Calculated properties

Calculations on chalcopyrite BCuSe2 (space group I-42d) with r2SCAN yield an electronic permittivity by r2SCAN of 8.74.
With r2SCAN, we obtain for Ag16TiSi7S24 (space group P1) an electronic permittivity by r2SCAN of 6.00.
With r2SCAN, we obtain for rhombohedral Ga3Li2O8Sb (space group R-3m) an electronic permittivity by r2SCAN of 3.38.
With r2SCAN, we obtain for wurtzite LiBr (space group P63mc) an electronic permittivity by r2SCAN of 2.68. In the lab, LiBr (Fm-3m) shows an electronic permittivity of 3.17.
Calculations on Cd2Zn2TeSe3 (space group C2) with r2SCAN yield an electronic permittivity by r2SCAN of 6.89.
Calculations on orthorhombic perovskite GaO3Y with r2SCAN yield an electronic permittivity by r2SCAN of 4.19.
With r2SCAN, we obtain for cubic CaZrO3 (space group Pm-3m) an electronic permittivity by r2SCAN of 4.23.
With r2SCAN, we obtain for orthorhombic ordered In2Se0.5S2.5 (space group Imma) an electronic permittivity by r2SCAN of 6.67.
Calculations on monoclinic LaO4Y (space group Cm) with r2SCAN yield an electronic permittivity by r2SCAN of 4.04.
Calculations on orthorhombic VSbO4 (vanadium antimonate) (space group Pbcn) with r2SCAN yield an electronic permittivity by r2SCAN of 5.29.
Calculations on monoclinic AsCsSe3 (space group P2_1) with r2SCAN yield an electronic permittivity by r2SCAN of 5.77.
Calculations on tetragonal Cd4SSeTe2 (space group I-42m) with r2SCAN yield an electronic permittivity by r2SCAN of 6.89.
With r2SCAN, we obtain for ZnSnAsP (space group I212121) an electronic permittivity by r2SCAN of 11.94.
Calculations on orthorhombic CaBi2Nb2O9 (calcium bismuth niobate) (space group Cmc2_1) with r2SCAN yield an electronic permittivity by r2SCAN of 5.45.
With r2SCAN, we obtain for triclinic Ge2Na4Se5 (space group P-1) an electronic permittivity by r2SCAN of 5.16.
Calculations on monoclinic O6TeW (space group P2_1/c) with r2SCAN yield an electronic permittivity by r2SCAN of 5.31.